Simulation summary

Crystal & Space group & observed & Functional & Result \\
\hline
BaSrMgIrO6 & F-43m, no. 216 & - & HSE06 & HSE06 maximum zone-center phonon frequency without the non-analytical term correction 803 cm⁻¹; HSE06 I_IR of the most intense line 3960 km/mol per formula unit; summed intensity of all IR-active modes per unit volume with the HSE06 hybrid functional 76.54 km/mol per Å³; fraction of the total IR intensity in the strongest line (HSE06) 41 % \\
Sr(NO3)2 & Pa-3 & - & HSE06 & HSE06 maximum zone-center phonon frequency without the non-analytical term correction 1528 cm⁻¹; dS/dΩ of the strongest Raman line with ω > 50 cm⁻¹ (HSE06) 80.0 10⁻⁹ per cm and steradian; total Raman scattering efficiency above 50 cm⁻¹ (HSE06, LO modes excluded) 257.5 10⁻⁹ per cm and steradian; area of the most intense Raman band as a percentage of the total spectral area (HSE06) 31 % \\
B2O3 & P212121, no. 19 & - & HSE06+D3 & HSE06 maximum zone-center phonon frequency without the non-analytical term correction 1541 cm⁻¹; fraction of the total IR intensity in the strongest line (HSE06) 42 %; HSE06 I_IR of the most intense line 2401 km/mol per formula unit; summed intensity of all IR-active modes per unit volume with the HSE06 hybrid functional 112.11 km/mol per Å³; strongest IR-active phonon frequency from the HSE06 hybrid functional 1277 cm⁻¹ \\
LiBa2Zr(PO4)3 & P63 & - & HSE06 & HSE06 maximum zone-center phonon frequency without the non-analytical term correction 1246 cm⁻¹; HSE06 I_IR of the most intense line 4682 km/mol per formula unit; summed intensity of all IR-active modes per unit volume with the HSE06 hybrid functional 57.57 km/mol per Å³; fraction of the total IR intensity in the strongest line (HSE06) 29 %; strongest IR-active phonon frequency from the HSE06 hybrid functional 977 cm⁻¹ \\
Sr2CeO4 & Pbam, no. 55 & - & HSE06 & HSE06 maximum zone-center phonon frequency without the non-analytical term correction 587 cm⁻¹; HSE06 I_IR of the most intense line 1947 km/mol per formula unit; summed intensity of all IR-active modes per unit volume with the HSE06 hybrid functional 48.09 km/mol per Å³; fraction of the total IR intensity in the strongest line (HSE06) 36 %; strongest IR-active phonon frequency from the HSE06 hybrid functional 253 cm⁻¹ \\
La3InO6 & Cmc21, no. 36 & - & HSE06 & HSE06 maximum zone-center phonon frequency without the non-analytical term correction 596 cm⁻¹; HSE06 I_IR of the most intense line 1783 km/mol per formula unit; summed intensity of all IR-active modes per unit volume with the HSE06 hybrid functional 49.51 km/mol per Å³; fraction of the total IR intensity in the strongest line (HSE06) 22 %; strongest IR-active phonon frequency from the HSE06 hybrid functional 250 cm⁻¹ \\
CS2 & Cmce, no. 64 & highest zone-centre phonon = 1530 cm⁻¹ (ATR infrared) & HSE06+D3 & HSE06 maximum zone-center phonon frequency without the non-analytical term correction 1592 cm⁻¹; fraction of the total IR intensity in the strongest line (HSE06) 75 %; HSE06 I_IR of the most intense line 1132 km/mol per formula unit; summed intensity of all IR-active modes per unit volume with the HSE06 hybrid functional 19.64 km/mol per Å³; strongest IR-active phonon frequency from the HSE06 hybrid functional 1535 cm⁻¹ \\
Na2NiHfO4 & P2/c & - & HSE06 & HSE06 maximum zone-center phonon frequency without the non-analytical term correction 654 cm⁻¹; dS/dΩ of the strongest Raman line with ω > 50 cm⁻¹ (HSE06) 39.7 10⁻⁹ per cm and steradian; total Raman scattering efficiency above 50 cm⁻¹ (HSE06, LO modes excluded) 102.2 10⁻⁹ per cm and steradian; area of the most intense Raman band as a percentage of the total spectral area (HSE06) 39 %; wavenumber of the most intense Raman band calculated with HSE06 645 cm⁻¹ \\
BeGeN2 & Pna21 & - & HSE06 & HSE06 maximum zone-center phonon frequency without the non-analytical term correction 839 cm⁻¹; HSE06 I_IR of the most intense line 861 km/mol per formula unit; summed intensity of all IR-active modes per unit volume with the HSE06 hybrid functional 107.26 km/mol per Å³; fraction of the total IR intensity in the strongest line (HSE06) 22 % \\
SrO2 & Pa-3, no. 205 & SrO2 (I4/mmm): highest zone-centre phonon = 865 cm⁻¹ (powder, Raman) & HSE06 & HSE06 maximum zone-center phonon frequency without the non-analytical term correction 940 cm⁻¹; HSE06 I_IR of the most intense line 393 km/mol per formula unit; summed intensity of all IR-active modes per unit volume with the HSE06 hybrid functional 15.63 km/mol per Å³; fraction of the total IR intensity in the strongest line (HSE06) 53 %; strongest IR-active phonon frequency from the HSE06 hybrid functional 244 cm⁻¹ \\
BeZr6Cl12 & R-3 & - & HSE06 & HSE06 maximum zone-center phonon frequency without the non-analytical term correction 720 cm⁻¹; dS/dΩ of the strongest Raman line with ω > 50 cm⁻¹ (HSE06) 1983.9 10⁻⁹ per cm and steradian; total Raman scattering efficiency above 50 cm⁻¹ (HSE06, LO modes excluded) 5921.8 10⁻⁹ per cm and steradian; area of the most intense Raman band as a percentage of the total spectral area (HSE06) 34 %; wavenumber of the most intense Raman band calculated with HSE06 215 cm⁻¹ \\
BAsO3 & P212121, no. 19 & - & HSE06+D3 & HSE06 maximum zone-center phonon frequency without the non-analytical term correction 1452 cm⁻¹; fraction of the total IR intensity in the strongest line (HSE06) 24 %; HSE06 I_IR of the most intense line 1129 km/mol per formula unit; summed intensity of all IR-active modes per unit volume with the HSE06 hybrid functional 73.75 km/mol per Å³; strongest IR-active phonon frequency from the HSE06 hybrid functional 1293 cm⁻¹ \\
FeN & Fm-3m & - & HSE06 & HSE06 maximum zone-center phonon frequency without the non-analytical term correction 216 cm⁻¹; dS/dΩ of the strongest Raman line with ω > 50 cm⁻¹ (HSE06) 0.0 10⁻⁹ per cm and steradian; total Raman scattering efficiency above 50 cm⁻¹ (HSE06, LO modes excluded) 0.0 10⁻⁹ per cm and steradian \\
MgGa2GeP4 & I-42m, no. 121 & - & HSE06 & HSE06 maximum zone-center phonon frequency without the non-analytical term correction 407 cm⁻¹; HSE06 I_IR of the most intense line 932 km/mol per formula unit; summed intensity of all IR-active modes per unit volume with the HSE06 hybrid functional 16.60 km/mol per Å³; fraction of the total IR intensity in the strongest line (HSE06) 33 % \\
Cu3ScGa2O6 & C2/m, no. 12 & - & HSE06 & HSE06 maximum zone-center phonon frequency without the non-analytical term correction 717 cm⁻¹; HSE06 I_IR of the most intense line 2379 km/mol per formula unit; summed intensity of all IR-active modes per unit volume with the HSE06 hybrid functional 51.57 km/mol per Å³; fraction of the total IR intensity in the strongest line (HSE06) 33 %; strongest IR-active phonon frequency from the HSE06 hybrid functional 363 cm⁻¹ \\
KF & P63/mmc, no. 194 & KF (Fm-3m): highest zone-centre phonon = 185.8 cm⁻¹ & HSE06 & HSE06 maximum zone-center phonon frequency without the non-analytical term correction 282 cm⁻¹; HSE06 I_IR of the most intense line 189 km/mol per formula unit; summed intensity of all IR-active modes per unit volume with the HSE06 hybrid functional 7.57 km/mol per Å³; fraction of the total IR intensity in the strongest line (HSE06) 65 %; strongest IR-active phonon frequency from the HSE06 hybrid functional 175 cm⁻¹ \\